Calculated properties

Ba2SiVS6 (P-3m1) was studied in MACE-MPA-0 (machine-learned potential), where its formation energy equals -1.2 eV atom⁻¹.
Hg2AsI (R3m) (+1.6% biaxial strain in the (0001) plane, other dimensions held) was studied in PBEsol, where its mean nearest-neighbour (NN) spacing equals 2.692 Å, its minimum first-shell distance around As equals 2.533 Å and its first-shell As bond distance (max.) equals 2.642 Å.
C15 LaAl2 was studied in vdW-DF-cx, where its computed band gap equals 0.0 eV. As measured, it has a band gap of 0 eV (a metal, no gap).
cubic ordered In0.5Ga0.5 (Pm-3m) was studied in MACE-MPA-0 (machine-learned potential) (remark: without LO-TO splitting), where its top zone-centre optical mode equals 100 cm^-1.
monoclinic AsAl2BN4 (Cm) (pressurized to 6 GPa) was studied in PBE0@PBE, where its computed minimum direct energy gap equals 3.623 eV.
orthorhombic ordered Sn0.5Si0.5O2 (C2221) was studied in r2SCAN, where its K0 equals 12 GPa.
Within PBEsol, hexagonal BaVS3 (P63/mmc) (+1.5% shear, axes [0001] and [1-100]) is found to have a mean nearest-neighbour (NN) spacing of 2.546 Å, a minimum first-shell distance around S of 2.357 Å and a first-shell S bond distance (max.) of 2.358 Å.
orthorhombic Co9Ag (Amm2) was studied in PBE, where its electronic density of states near the Fermi level (within about 0.2 eV) equals 0.805 states/eV per atom, its spin polarization P close to the Fermi level equals -60.95 % and its max. atomic spin moment ms equals 1.760 μ_B.
Within PBEsol+U, MgZnRh4O8 (F-43m) is found to have a hole effective mass mh* harmonically averaged over directions of 2.708 m_e.
Within LDA, tetragonal ordered SnS0.5Se0.5 (P4/nmm) is found to have an atomic volume of 24 Å^3/atom.
Within PW91, SiGe (R-3m) (+1.5% biaxial strain in the (0001) plane, other dimensions held) (remark: doubtful: the gap is so narrow that the bands may be inverted) is found to have a hole effective mass mh* harmonically averaged over directions of 0.060 m_e.
Within PBE, tetragonal Ba2ZnN2 (I4/mmm) is found to have an atomic volume of 23 Å^3/atom. When it is measured, the volume is 22.51 Å³/atom (diffraction).
rhombohedral Cd2WGeO6 (R3) was studied in PET-MAD-S 1.6 (machine-learned potential), where its elastic modulus C11 equals 149.4 GPa, its elastic modulus C12 equals 183.1 GPa, its elastic modulus C13 equals 80.79 GPa, its elastic modulus C33 equals 153.5 GPa and its elastic modulus C44 equals 31.58 GPa.
tetragonal ordered CdS0.4Se0.4Te0.2 (I-4m2) was studied in PET-OMat-S (machine-learned potential), where its elastic modulus C44 equals 21.95 GPa.
orthorhombic Ti5Nb (Pmmm) (under biaxial strain of +2.4% in the (010) plane) was studied in PBE, where its first-shell Ti bond distance (max.) equals 3.134 Å and its perpendicular strain ε⊥ along the (010) normal equals -4.259 %.
Within GW (G0W0@PBE), cubic SrTiO3 (Pm-3m) (+2% (001) biaxial strain, out-of-plane dimension fixed) is found to have a computed minimum direct energy gap of 3.439 eV. In experiments on unstrained SrTiO3 (perovskite, Pm-3m), the smallest direct gap is 3.75 eV (ellipsometry).